Calculated properties

compound, space group, system, theory, remark, result, experimental value
L12 Fe₃Ge, -, "+3% biaxial strain in the (001) plane, other dimensions held", DFT (r2SCAN), -, "near-Fermi-level density of states (DOS, window half-width ≈ 0.2 eV) 0.408 states/eV per atom; mean magnitude of the group velocity on the Fermi surface 5.366 10⁵ m/s; electron spin polarization in an energy window around EF -3.54 %; maximum atom-resolved spin moment 2.786 μB; average in-plane stress (σxx + σyy)/2 (tensile > 0) 9.570 GPa", "unstrained Fe3Ge (Pm-3m): ordered moment = 2.2 μB (for Fe, magnetization and Mossbauer spectroscopy)"
Co2 Li1 Zr2, Immm, -3% uniaxial strain along [010], MS2, "doubtful: the average over energy may be far from the value at the Fermi level itself, and can even change the other way", "near-Fermi-level density of states (DOS, window half-width ≈ 0.2 eV) 0.800 states/eV per atom", -
B2 HfRu, -, -, DFT (PBEsol), -, "near-Fermi-level density of states (DOS, window half-width ≈ 0.2 eV) 0.230 states/eV per atom; mean magnitude of the group velocity on the Fermi surface 7.219 10⁵ m/s", -
Ta6 W1, C2/m, +4.5% biaxial strain in the (010) plane, DFT (r2SCAN), -, "near-Fermi-level density of states (DOS, window half-width ≈ 0.2 eV) 1.067 states/eV per atom; strain-induced change in total energy 51.94 meV atom⁻¹; average in-plane stress (σxx + σyy)/2 (tensile > 0) 10.19 GPa", -
Pb1 Te2, I4/mcm, -, r2SCAN-L, -, "near-Fermi-level density of states (DOS, window half-width ≈ 0.2 eV) 0.065 states/eV per atom", -
C1 Mo3 N2 Ti3, P31m, -, DFT (PBEsol), -, "near-Fermi-level density of states (DOS, window half-width ≈ 0.2 eV) 0.374 states/eV per atom; GH 134.6 GPa; VRH-averaged elastic modulus E 340.6 GPa; elastic stiffness coefficient c11 472.4 GPa; elastic stiffness coefficient c12 111.6 GPa; elastic stiffness coefficient c13 139.5 GPa", -
Fe1 Ir8, I4/mmm, +3% biaxial strain in the (001) plane, DFT (PBEsol), -, "near-Fermi-level density of states (DOS, window half-width ≈ 0.2 eV) 0.994 states/eV per atom; electron spin polarization in an energy window around EF 13.54 %; maximum atom-resolved spin moment 2.351 μB; strain-induced change in total energy 43.55 meV atom⁻¹; average in-plane stress (σxx + σyy)/2 (tensile > 0) 15.92 GPa", -
CmSi₂, I4₁/amd, -, DFT (PBEsol), -, "near-Fermi-level density of states (DOS, window half-width ≈ 0.2 eV) 0.667 states/eV per atom; electron spin polarization in an energy window around EF -40.19 %; maximum atom-resolved spin moment 6.372 μB", -
Ag1 F6 Tl1 V1, F4̄3m, -1.5% biaxial strain in the (111) plane, DFT (PBEsol), "doubtful: the average over energy may be far from the value at the Fermi level itself, and can even change the other way", "near-Fermi-level density of states (DOS, window half-width ≈ 0.2 eV) 0.914 states/eV per atom", -
A15 Ta₃Au, Pm3̄n, -, DFT (r2SCAN), -, "near-Fermi-level density of states (DOS, window half-width ≈ 0.2 eV) 1.365 states/eV per atom; GH 79.29 GPa; VRH-averaged elastic modulus E 212.0 GPa; elastic stiffness coefficient c11 419.5 GPa; elastic stiffness coefficient c12 115.0 GPa; elastic stiffness coefficient c44 49.61 GPa", -
Ba2PdHg3Ga4, P-4m2, -, WC, -, "near-Fermi-level density of states (DOS, window half-width ≈ 0.2 eV) 0.498 states/eV per atom", -
B2 C2 La3 N2, C2/m, +1% biaxial strain in the (100) plane, DFT (r2SCAN), -, "near-Fermi-level density of states (DOS, window half-width ≈ 0.2 eV) 0.228 states/eV per atom; strain-induced change in total energy 1.755 meV atom⁻¹; average in-plane stress (σxx + σyy)/2 (tensile > 0) 1.883 GPa", -
CdI2-type PdTe₂, -, +1.5% shear strain between [0001] and [1-100], OFR2, -, "near-Fermi-level density of states (DOS, window half-width ≈ 0.2 eV) 0.493 states/eV per atom; mean magnitude of the group velocity on the Fermi surface 6.128 10⁵ m/s; strain-induced change in total energy 0.361 meV atom⁻¹; shear stress τ 0.304 GPa", -
Eu3 Mg1 Pt4, P4/mmm, -, hybrid DFT (HSE06), doubtful, "near-Fermi-level density of states (DOS, window half-width ≈ 0.2 eV) 0.308 states/eV per atom", -
Np1 O1 Se1, P4/nmm, -, DFT (PBEsol), doubtful, "near-Fermi-level density of states (DOS, window half-width ≈ 0.2 eV) 2.015 states/eV per atom; electron spin polarization in an energy window around EF 99.71 %", -
F6 N1 O2 Pt1, Cmmm, -, DFT-LDA, -, "near-Fermi-level density of states (DOS, window half-width ≈ 0.2 eV) 0.842 states/eV per atom; electron spin polarization in an energy window around EF -36.64 %; maximum atom-resolved spin moment 0.232 μB", -
ZrNbN, P4/nmm, -, rSCAN, -, "near-Fermi-level density of states (DOS, window half-width ≈ 0.2 eV) 0.451 states/eV per atom", -
Ag1 As1 Sn1, R3̄m, -, rev-vdW-DF2, -, "near-Fermi-level density of states (DOS, window half-width ≈ 0.2 eV) 0.312 states/eV per atom", -
Cu2 In3 Ni1, P3m1, on the lattice of NiAg2In3, DFT (r2SCAN), -, "near-Fermi-level density of states (DOS, window half-width ≈ 0.2 eV) 0.434 states/eV per atom", -
Ca3PdGa3Ge2, P-62m, +3% biaxial strain in the (0001) plane, v2-sregTM, -, "near-Fermi-level density of states (DOS, window half-width ≈ 0.2 eV) 0.297 states/eV per atom", -
Sc2Au2Cd3, R-3m, -2.4% biaxial strain in the (0001) plane, DFT (PBEsol), -, "near-Fermi-level density of states (DOS, window half-width ≈ 0.2 eV) 0.448 states/eV per atom; strain-induced change in total energy 15.23 meV atom⁻¹; average in-plane stress (σxx + σyy)/2 (tensile > 0) -5.035 GPa", -
Ta3ZnN, Cmcm, -, r2SCAN+SOC, -, "near-Fermi-level density of states (DOS, window half-width ≈ 0.2 eV) 0.323 states/eV per atom", -
ThSi2-type YSi2, I41/amd, +0.5% biaxial strain in the (110) plane, vdW-DF3-opt2, -, "near-Fermi-level density of states (DOS, window half-width ≈ 0.2 eV) 0.373 states/eV per atom; strain-induced change in total energy 0.512 meV atom⁻¹; average in-plane stress (σxx + σyy)/2 (tensile > 0) 0.934 GPa", -
Cd1 Cu1 La1 Pd1, R3m, on the lattice of LaPdCuZn, DFT (r2SCAN), -, "near-Fermi-level density of states (DOS, window half-width ≈ 0.2 eV) 0.548 states/eV per atom; mean magnitude of the group velocity on the Fermi surface 5.336 10⁵ m/s", -